Simulation summary

Within PET-MAD-S 1.6 (machine-learned potential), Nb3SbO8F4 (space group Pmm2) (remark: without LO-TO splitting) is found to have a highest zone-center phonon of 1009 cm-1.
PbBa<sub>2</sub>S<sub>3</sub> (space group P-3m1) (P3m1 ordering, 17% unlike pairs) was studied in HSE, where its calculated band gap equals 1.97 eV.
Within r2SCAN+rVV10, ZrS<sub>3</sub> (space group P2<sub>1</sub>/m) is found to have a hole mass (harmonic mean over directions) of 0.722 m_e. In the lab, ZrS3 (P21/m) shows a hole mass of 0.87 m_e (along b, nano-ARPES).
Within PET-OMAD-S (machine-learned potential), InB<sub>2</sub>N<sub>2</sub>P (space group P3m1) is found to have a lowest optical phonon at the zone centre (negative if imaginary) of -38.00 cm⁻¹.
Within r²SCAN, CoNi3 (space group P4/nmm) is found to have a transverse speed of sound in a polycrystal of 3.434 km/s and an elastic Debye temperature of 519.6 K.
AuSbO<sub>2</sub> (space group R-3m) was studied in MACE-MPA-0 (machine-learned potential), where its bulk modulus equals 73 GPa.
ScTa2In3 (space group Cmmm) was studied in r²SCAN, where its formation energy equals -0.05 eV/atom.
Within GGA-PBEsol, NbWMo2 (space group Fm-3m) is found to have a formation energy of -0.11 eV/atom.
Ga<sub>7</sub>InSe<sub>7</sub>S (space group P3m1) (under 6 GPa) was studied in rev-vdW-DF2, where its electron effective mass equals 0.31 m_e.
Sn<sub>2</sub>Ir (space group Fm-3m) (+0.8% (001) biaxial strain) was studied in HSEsol, where its calculated band gap equals 0.00 eV. Experimentally, unstrained Sn2Ir (Fm-3m) has a band gap of 0 eV (a metal, no gap).
Within r²SCAN, Cu<sub>2</sub>InLaTe<sub>4</sub> (space group P2/m) is found to have an onset of strong absorption (10 per μm) of 1.423 eV, a reflectance at 589 nm of 35.27 %, a refractive index at 589 nm of 3.548, an extinction coefficient at 589 nm of 1.114, a refractive index at 193 nm of 1.477 and an extinction coefficient at 193 nm of 1.975.
Ag<sub>4</sub>Cu (space group Immm) was studied in HSE, where its volume equals 16.7 Å³/atom.
In<sub>2</sub>Si<sub>2</sub>O<sub>7</sub> (space group C2/m) (+2% uniaxial strain parallel to [001]) was studied in MACE-MPA-0 (machine-learned potential), where its energy relative to the unstrained cell equals 1.977 meV/atom and its uniaxial stress, positive in tension equals 2.608 GPa.
Within SevenNet-l3i5 (machine-learned potential), AlAg<sub>6</sub>In (space group P4/mmm) is found to have a lowest optical phonon at the zone centre (negative if imaginary) of 40.05 cm⁻¹.
C<sub>12</sub>H<sub>14</sub>N<sub>2</sub>O<sub>2</sub>Se<sub>4</sub> (space group P2<sub>1</sub>/c) was studied in r2SCAN+D3(BJ), where its electron effective mass equals 2.13 m_e.
In<sub>3</sub>LaMg<sub>4</sub> (space group P4/mmm) was studied in MS1, where its density of states within about 0.2 eV of the Fermi level equals 0.366 states/eV per atom.